Calculated properties

In2AlP2Sb [I4mm], (100) surface, slab thickness = 7.4 Å by rev-vdW-DF2 -> work function 5.07 eV
Ge2N2O [Imm2], (110) surface, slab thickness = 5.9 Å by DFT (PBE) -> ionization energy 6.42 eV
DyPtBi [F-43m] by DFT (PBEsol) -> net magnetic moment 1.62 μB/atom
WTeS [C2/m], 2D sheet, 2 layers thick by DFT (PBE) -> mean electron effective mass 0.55 m_e
MgCdF4 [P4/mmm] by DFT (PBEsol) -> volume 11.6 Å³/atom
ZrTiGeSi3 [C2], (100) surface, slab thickness = 6.5 Å by DFT (PBE) (remark: doubtful: it includes the strain energy of another functional's geometry) -> surface energy 1.61 J/m2
sapphire (alumina), (0001) surface, slab thickness = 8.7 Å by DFT (PBEsol) (remark: doubtful: it includes the strain energy of another functional's geometry) -> surface energy 1.97 J/m2; vs experimental value: Al2O3 (R-3c): mean surface energy = 1 J/m² (from equilibrium with liquid nickel, sessile drop)
β-Si3N4 [P63/m], (0001) surface, 5.9 Å film by DFT (PBEsol) -> ionization energy 6.18 eV
ZnHg3S4 [P-43m] by WC (remark: doubtful: it includes the strain energy of another functional's geometry) -> energy of mixing from ZnS and HgS in the F-43m structure 12.50 meV/atom
Sr2AgAuBi2 [P-6m2], (11-20) surface, slab thickness = 4.9 Å by DFT (PBE) -> ionization energy 3.82 eV
hexagonal lanthanum oxide, Ce_La center, 1 out of 12 by DFT (PBEsol) -> substitution energy 0.68 eV
Si4CGe3 [Amm2], Bi_Si center (next to 2 C), 1 out of 16 by DFT (PBE) -> substitution energy -0.46 eV
BaSr2ZrTi2O9 [P-3m1] by MACE-MPA-0+D3(BJ) (machine-learned potential) -> elastic constant C44 102.6 GPa, highest zone-centre vibration of the computed cell 818.2 cm⁻¹, Poisson's ratio (Hill average) 0.255, longitudinal speed of sound in a polycrystal 7.441 km/s, transverse speed of sound in a polycrystal 4.268 km/s, elastic Debye temperature 599.2 K
TlBiS2 (thallium bismuth sulfide) [R-3m] by PET-OMAD-S (machine-learned potential) -> volume 26.1 Å³/atom; vs experimental value: volume = 26.59 Å³/atom (295 K, diffraction)
Nb2WMo2 [I4/mmm], (101) surface, 12.6 Å film by MACE-MPA-0 (machine-learned potential) -> surface energy 2.95 J/m2
GaAlAsSb [Cm], (010) surface, slab thickness = 4.2 Å by DFT (PBE) -> calculated smallest direct gap 1.642 eV